* GaBAs2 (R3m): DFT (PBEsol) lattice parameter a 3.690 Å, unit cell dimension c 18.48 Å, D_calc 5.266 g cm⁻³, mean nearest-neighbour (NN) spacing 2.177 Å, shortest center-to-vertex distance in the B coordination polyhedron 2.064 Å, longest B–neighbour distance in the first coordination sphere 2.223 Å
* Sn4Si4C5Ge3 (Pm), (100) plane strained biaxially by -2.25%: r2SCAN meta-GGA lattice parameter a 6.450 Å, unit-cell edge length b 3.453 Å, unit cell dimension c 11.81 Å, D_calc 5.459 g cm⁻³, mean nearest-neighbour (NN) spacing 2.058 Å, shortest center-to-vertex distance in the Si coordination polyhedron 1.868 Å
* Ga2NAs (P3m1), under an applied pressure of 5 GPa: DFT (PBEsol) lattice parameter a 3.510 Å, unit cell dimension c 5.951 Å, D_calc 5.972 g cm⁻³, mean nearest-neighbour (NN) spacing 2.065 Å, mean As-site bond distance (CN = 4) 2.340 Å
* NbMoS4, isolated sheet, +1% in-plane uniaxial strain perpendicular to the shortest lattice vector: DFT (PBEsol) lattice parameter a 3.225 Å, unit-cell edge length b 5.665 Å, mean nearest-neighbour (NN) spacing 2.412 Å, thickness t measured between outermost atomic centres 3.106 Å, shortest center-to-vertex distance in the Mo coordination polyhedron 2.407 Å, longest Mo–neighbour distance in the first coordination sphere 2.408 Å
* Eu4Fe3B6 (R-3m): PBE+U lattice parameter a 5.421 Å, unit cell dimension c 22.47 Å
* Ge2ZrTiO6 (I4mm): DFT (PBEsol) lattice parameter a 5.384 Å, unit cell dimension c 9.107 Å, D_calc 4.785 g cm⁻³, mean nearest-neighbour (NN) spacing 1.945 Å
* W2MoS9 (Cmmm), under an applied pressure of 1 GPa: r2SCAN meta-GGA lattice parameter a 9.025 Å, unit-cell edge length b 15.62 Å, unit cell dimension c 4.641 Å, D_calc 3.817 g cm⁻³, mean nearest-neighbour (NN) spacing 2.324 Å, shortest center-to-vertex distance in the Mo coordination polyhedron 2.321 Å
* L12 Pt3Sn (Pm-3m), at 4 GPa: r2SCAN meta-GGA lattice parameter a 4.007 Å, D_calc 18.18 g cm⁻³, mean nearest-neighbour (NN) spacing 2.833 Å, shortest center-to-vertex distance in the Pt coordination polyhedron 2.833 Å, longest Pt–neighbour distance in the first coordination sphere 2.833 Å, ΔV/V -1.696 % [expt.: Pt3Sn (L1_2, Pm-3m) at ambient pressure: a = 4.01 Å (298 K)]
* Ni2Cu5 (R-3m), (0001) plane strained biaxially by -1.2%: DFT-LDA lattice parameter a 2.434 Å, unit cell dimension c 42.84 Å, D_calc 9.861 g cm⁻³, mean nearest-neighbour (NN) spacing 2.434 Å, shortest center-to-vertex distance in the Cu coordination polyhedron 2.434 Å, longest Cu–neighbour distance in the first coordination sphere 2.504 Å
* Ba2SrTi3O9 (P-3m1), ε_[11-20] = -2%, uniaxial: DFT (PBE) lattice parameter a 5.658 Å, unit cell dimension c 6.959 Å, D_calc 5.666 g cm⁻³, mean nearest-neighbour (NN) spacing 2.148 Å, shortest center-to-vertex distance in the O coordination polyhedron 1.979 Å, longest O–neighbour distance in the first coordination sphere 2.022 Å
* Y3ReB7 (Cmcm), (001) plane strained biaxially by -2.4%: DFT (PBEsol) lattice parameter a 3.417 Å, unit-cell edge length b 15.31 Å, unit cell dimension c 9.416 Å, D_calc 7.127 g cm⁻³, mean nearest-neighbour (NN) spacing 2.056 Å, shortest center-to-vertex distance in the B coordination polyhedron 1.775 Å [expt.: Y3ReB7 (Cmcm): a = 3.525, b = 15.8, c = 9.366 Å (diffraction, on the paper's own axes)]
* γ-Y2Si2O7 (P21/c), -1.5% biaxial strain in the (001) plane: DFT (PBEsol) lattice parameter a 4.637 Å, unit-cell edge length b 10.66 Å, unit cell dimension c 5.660 Å, D_calc 4.134 g cm⁻³, mean nearest-neighbour (NN) spacing 1.738 Å, shortest center-to-vertex distance in the O coordination polyhedron 1.625 Å [expt.: unstrained Y2Si2O7 (γ, P21/c): density = 4.04 g/cm³ (theoretical density)]
* LaPb2TaO6 (C2/m), (001) plane strained biaxially by -3%: DFT (PBEsol) lattice parameter a 9.735 Å, unit-cell edge length b 5.715 Å, unit cell dimension c 6.309 Å, D_calc 9.227 g cm⁻³, mean nearest-neighbour (NN) spacing 2.108 Å, shortest center-to-vertex distance in the O coordination polyhedron 1.968 Å
* SrHfBi2Sb4 (P4/mmm): DFT (PBEsol) lattice parameter a 5.176 Å, unit cell dimension c 8.111 Å, D_calc 8.948 g cm⁻³, mean nearest-neighbour (NN) spacing 3.226 Å, shortest center-to-vertex distance in the Bi coordination polyhedron 3.159 Å, longest Bi–neighbour distance in the first coordination sphere 4.056 Å
* Sr2SnS4 (Ama2), ε_[100] = +2%, uniaxial: r2SCAN meta-GGA lattice parameter a 10.25 Å, unit-cell edge length b 10.36 Å, unit cell dimension c 7.265 Å, D_calc 3.636 g cm⁻³, mean nearest-neighbour (NN) spacing 2.551 Å, shortest center-to-vertex distance in the S coordination polyhedron 2.392 Å [expt.: Sr2SnS4 (Ama2): a = 9.977, b = 10.311, c = 7.243 Å (powder X-ray diffraction, on the paper's own axes); unstrained Sr2SnS4 (orthorhombic): density = 3.66 g/cm³ (calculated from larger X-ray cell)]
* PdNiGeSi (Pm): DFT (PBEsol) lattice parameter a 5.459 Å, unit-cell edge length b 3.418 Å, unit cell dimension c 5.920 Å, D_calc 7.993 g cm⁻³, mean nearest-neighbour (NN) spacing 2.355 Å, conventional-cell β 90.44 °
* Ge2InSbTe5 (P3m1), +0.5% uniaxial strain along [11-20]: rev-vdW-DF2 lattice parameter a 4.243 Å, unit cell dimension c 17.19 Å, D_calc 6.298 g cm⁻³, mean nearest-neighbour (NN) spacing 2.932 Å, shortest center-to-vertex distance in the In coordination polyhedron 2.931 Å, longest In–neighbour distance in the first coordination sphere 3.137 Å [expt.: unstrained Ge2InSbTe5 (trigonal, P-3m1): density = 6.4356 g/cm³ (X-ray density from lattice parameters)]
* ScFe7O12 (Cm): PBE+U lattice parameter a 10.47 Å, unit-cell edge length b 7.397 Å, unit cell dimension c 7.554 Å, conventional-cell β 133.0 °
* HfRh3 (Pm-3m): DFT (PBE) lattice parameter a 3.953 Å, D_calc 13.10 g cm⁻³, mean nearest-neighbour (NN) spacing 2.795 Å [expt.: a = 3.911 Å (Cu3Au type)]
* cubic perovskite cesium lead bromide, (111) plane strained biaxially by -1.5%: DFT (PBEsol) lattice parameter a 5.850 Å, D_calc 4.814 g cm⁻³, mean nearest-neighbour (NN) spacing 3.157 Å, shortest center-to-vertex distance in the Br coordination polyhedron 2.925 Å, longest Br–neighbour distance in the first coordination sphere 2.925 Å, lattice strain Δd/d0 of the (111) planes 2.124 % [expt.: unstrained CsPbBr3 (orthorhombic, Pnma): density = 4.87 g/cm³ (300 K); unstrained CsPbBr3 (perovskite, Pm-3m): a = 5.874 Å (high-temperature form)]
* TaNbAl6 (P4/mmm), (001) plane strained biaxially by +1%: DFT (PBEsol) lattice parameter a 3.864 Å, unit cell dimension c 8.504 Å, D_calc 5.698 g cm⁻³, mean nearest-neighbour (NN) spacing 2.733 Å, shortest center-to-vertex distance in the Al coordination polyhedron 2.733 Å, longest Al–neighbour distance in the first coordination sphere 2.877 Å
* NbOTe (Pmn2_1), under an applied pressure of 10 GPa: DFT (PBEsol) lattice parameter a 3.471 Å, unit-cell edge length b 5.173 Å, unit cell dimension c 5.474 Å, D_calc 7.990 g cm⁻³, mean nearest-neighbour (NN) spacing 2.250 Å, shortest center-to-vertex distance in the O coordination polyhedron 2.009 Å
* W4MoC5 (Cm), ε_[010] = -2%, uniaxial: r2SCAN meta-GGA lattice parameter a 7.626 Å, unit-cell edge length b 2.858 Å, unit cell dimension c 9.927 Å, D_calc 14.34 g cm⁻³, mean nearest-neighbour (NN) spacing 2.189 Å, shortest center-to-vertex distance in the W coordination polyhedron 2.187 Å
* CuAu-ordered GaAlN2, ε_[001] = -3%, uniaxial: DFT (PBEsol) lattice parameter a 3.177 Å, unit cell dimension c 4.292 Å, D_calc 4.782 g cm⁻³, mean nearest-neighbour (NN) spacing 1.904 Å, shortest center-to-vertex distance in the N coordination polyhedron 1.890 Å, longest N–neighbour distance in the first coordination sphere 1.944 Å